{"compound": "Mg6AsP2Br3", "space_group": "R32", "method": "PBEsol", "density [g/cm³]": 2.926, "mean distance to the nearest neighbour [Å]": 2.641, "lattice constant a [Å]": 7.988, "lattice constant c [Å]": 16.09, "mean distance from P to its 5 nearest neighbours [Å]": 2.643, "mean distance from As to its 5 nearest neighbours [Å]": 2.726}
{"compound": "(11-20) ordered Sn0.25Si0.75 surface", "space_group": "R3m", "system": "d_slab = 8.1 Å, hydrogen termination", "method": "r2SCAN", "electron affinity [eV]": 3.44}
{"compound": "ordered In0.5Ga0.5Se", "space_group": "R3m", "system": "2D slab, 2-layer-thick film", "method": "PBE+D3(BJ)", "mean distance to the nearest neighbour [Å]": 2.571, "height between the outermost atoms [Å]": 13.29, "mean spacing of the layers [Å]": 8.168}
{"compound": "TiTa2NbC4", "space_group": "P2/m", "system": "substitutional Hf on the Ta site (site 2 of 2), 25% Hf substitution", "method": "PBE", "lattice constant a [Å]": 5.465, "lattice constant b [Å]": 3.161, "lattice constant c [Å]": 5.478, "mean distance from the doped site to its 6 nearest neighbours [Å]": 2.255, "change in volume per atom [%]": 1.386}
{"compound": "(100) In2AlAs3 surface", "space_group": "I-4m2", "system": "film 10.5 angstroms in thickness", "method": "LDA", "electron affinity [eV]": 4.40}
{"compound": "Ge2Sb2Se2TeS2", "space_group": "Cm", "method": "PBE", "mean distance from Te to its 5 nearest neighbours [Å]": 3.005, "mean distance from S to its 5 nearest neighbours [Å]": 2.903}
{"compound": "AlCu", "space_group": "P4/mmm", "method": "PBE+D3(BJ)", "volume [Å³/atom]": 12.9, "experiment": "AlCu (C2/m): volume = 14.03 Å³/atom (diffraction)"}
{"compound": "rhombohedral CrCl3", "system": "2D slab, 2-layer-thick film", "method": "r2SCAN+rVV10", "remark": "doubtful", "mean electron mass [m_e]": 5.37}
{"compound": "Ta3WO8", "space_group": "C2/m", "method": "r2SCAN", "mean distance from Ta to its 6 nearest neighbours [Å]": 2.048}
{"compound": "(11-20) Ti2CN surface", "space_group": "R-3m", "system": "film 6.1 angstroms in thickness", "method": "PBE", "surface energy [J/m2]": 3.11}
{"compound": "(100) perovskite MgGeO3 surface", "space_group": "Pnma", "system": "film 10.3 angstroms in thickness", "method": "SevenNet-0 (machine-learned potential)", "surface energy [J/m2]": 1.11}
{"compound": "ordered AlP0.4As0.6", "space_group": "R3m", "system": "neutral vacant Al site (site 3 of 5), 70 atoms per supercell", "method": "r2SCAN", "calculated widest gap near the Fermi level [eV]": 1.341, "calculated gap between filled and empty levels [eV]": 0.223}
{"compound": "Al2InGa3Sb6", "space_group": "Cm", "method": "PET-MAD-S 1.6+D3(BJ) (machine-learned potential)", "shear modulus (Hill average) [GPa]": 25.90, "Young's modulus (Hill average) [GPa]": 66.19, "Poisson's ratio (Hill average)": 0.278, "Vickers hardness (empirical estimate) [GPa]": 3.911, "longitudinal speed of sound in a polycrystal [km/s]": 4.029, "transverse speed of sound in a polycrystal [km/s]": 2.235}
{"compound": "(11-20) ordered In0.25Ga0.75P surface", "space_group": "P3m1", "system": "film 9.9 angstroms in thickness", "method": "PBE", "electron affinity [eV]": 3.85}
{"compound": "ordered W0.5Mo0.5N", "space_group": "P3m1", "system": "neutral vacant W site (site 1 of 2), 32 atoms per supercell", "method": "PBE", "mean outward shift of the defect site's first shell of neighbours [Å]": 0.033, "largest shift of a host atom [Å]": 0.205}
{"compound": "Al3B3N3SbP2", "space_group": "P-62m", "method": "LDA", "remark": "doubtful: it includes the strain energy of another functional's geometry", "energy of mixing from AlBNP and AlBNSb in the P-6m2 structure [meV/atom]": -48.67}
{"compound": "zinc-blende InP", "space_group": "F-43m", "system": "(110) surface, 4.2 Å film", "method": "PET-OMAD-S (machine-learned potential)", "surface energy [J/m2]": 0.59, "experiment": "surface energy = 0.86 J/m² (single crystal, (110) face, indentation bend fracture)"}
{"compound": "Li7SbO6", "space_group": "R3", "system": "neutral vacant Li site (site 3 of 3), 28 atoms per supercell", "method": "PBEsol", "remark": "doubtful", "net spin moment of the cell [μB]": 0.999, "largest spin moment on one atom [μB]": 0.130}
{"compound": "scheelite-type SrMoO4", "space_group": "I41/a", "system": "neutral vacant Sr site, 24 atoms per supercell", "method": "r2SCAN", "mean outward shift of the defect site's first shell of neighbours [Å]": 0.112, "largest shift of a host atom [Å]": 0.403}
{"compound": "SrPbTi2O6", "space_group": "I4mm", "system": "substitutional Ag on the Pb site, 1 in every 4 substituted", "method": "PBE", "substitution energy [eV]": 3.30}
{"compound": "MgAg2SiS4", "space_group": "I-4", "system": "neutral Si self-interstitial, 32-atom supercell, referenced to the pure elements", "method": "PBE", "remark": "doubtful: it includes the strain energy of another functional's geometry", "defect formation energy [eV]": 2.90}
{"compound": "MgGeP2", "space_group": "I-42d", "system": "(110) surface, 6.2 Å film", "method": "SCAN", "electron affinity [eV]": 4.77}
{"compound": "NbSnS4", "space_group": "P3m1", "method": "r2SCAN+D3(BJ)", "lattice constant a [Å]": 3.521, "lattice constant c [Å]": 11.89}
{"compound": "(11-20) In2CTe surface", "space_group": "R3m", "system": "film 5.9 angstroms in thickness", "method": "PBEsol", "surface energy [J/m2]": 0.65}